Compound & Space group & System & lab value & Theory & Remark & Result \\
\hline
Ti3PtSi4 & #6 & -1.5% strain applied along the [001] axis & - & DFT (r2SCAN) & - & longest Si–X distance (X = first-shell neighbor) 2.784 Å; ⟨ε_⊥⟩ 0.480 % \\
FePd8 & #139 & using the FeAu8 cell parameters & - & OFR2 & - & magnetic moment 0.68 μ_B/atom \\
Sr2NbIrO6 & #225 & - & - & hybrid DFT (HSE06) & - & calculated bandgap 3.15 eV \\
IFCl2 & #2 & - & - & HSE06+D3(BJ) & - & lowest zone-centre optic mode frequency (negative when imaginary) 40.74 cm^-1 \\
C2CuN2Se2 & C2/m & - & - & rVV10 & - & density of states N(E) averaged over approximately E_F ± 0.4 eV 0.287 states/eV per atom; spin polarisation in the vicinity of the Fermi level -1.34 %; largest local spin magnetic moment μ_spin 0.143 μ_B \\
BaIrO2 & #63 & -1% isotropic strain within the (010) plane & - & HSE12s & - & calculated bandgap 0.00 eV \\
In3GaTe4 & P3m1 & - & - & r2SCAN+D3(BJ) & - & average volume per atom 34.5 Å³/atom \\
TiCu6Al5 & #65 & - & - & PET-MAD-S 1.6 (machine-learned potential) & doubtful: it relaxed to a cell whose proportions differ from the given one's by over 8% & lowest zone-centre optic mode frequency (negative when imaginary) 72.52 cm^-1 \\
B2 CoSi & - & +1.6% [001] uniaxial strain, lateral dimensions fixed & - & DFT (r2SCAN) & - & calculated bandgap 0.00 eV \\
TaPtSi & #62 & biaxially strained by +1.5% in the (001) plane, cell otherwise fixed & - & DFT (PBEsol) & - & calculated bandgap 0.00 eV \\
NaAu3ZrTe4 & #111 & - & - & DFT (PBEsol) & - & electron effective mass 0.26 m_e \\
C15 HfW2 & #227 & - & - & rVV10+SOC & without LO-TO splitting & highest phonon wavenumber at q = 0 (without LO–TO splitting) 267 cm^-1 \\
1T-Sc2CCl2 & P-3m1 & - & - & PBEsol+U+SOC & - & calculated direct gap E_g,dir 1.068 eV \\
C18H12N4 & #2 & +1.5% isotropic strain within the (001) plane & - & non-SCC DFTB+LJ (tight binding) & doubtful & electron effective mass 6.65 m_e \\
CdGa4Se7 & #15 & - & - & hybrid DFT (HSE06) & - & calculated direct gap E_g,dir 1.006 eV \\
PtNi15 & P-6m2 & - & - & EAM (force field) & - & average volume per atom 11.0 Å³/atom \\
MgPb4SSe4 & #87 & biaxially strained by +1% in the (001) plane, cell otherwise fixed & - & DFT (r2SCAN) & - & hole effective mass m_h* harmonically averaged over directions 0.232 m_e \\
In3Ga2BP6 & #156 & - & - & SG4 & - & average volume per atom 21.1 Å³/atom \\
LuSbO4 & #141 & - & - & hybrid DFT (HSE06) & - & B_0 132 GPa \\
Ba2LaNbO6 & #12 & - & volume 15.61 Å³/atom (300 K, diffraction) & DFT (r2SCAN) & - & average volume per atom 16.2 Å³/atom \\
FeNi4In5 & P4/mmm & - & - & DFT (r2SCAN) & - & density of states N(E) averaged over approximately E_F ± 0.2 eV 0.478 states/eV per atom; spin polarisation in the vicinity of the Fermi level -22.01 %; largest local spin magnetic moment μ_spin 2.519 μ_B \\
NiAgGa4 & #123 & -2% strain applied along the [001] axis & - & DFT (PBEsol) & doubtful & strain energy E_s 0.919 meV/atom \\
Ta2V3Rh & #166 & - & - & SevenNet-0 (machine-learned potential) & - & lowest zone-centre optic mode frequency (negative when imaginary) 61.51 cm^-1 \\
Au2Al2GeO6 & C2/m & - & - & optB88-vdW & doubtful: it includes the strain energy of another functional's geometry & enthalpy of formation -2.04 eV atom⁻¹ \\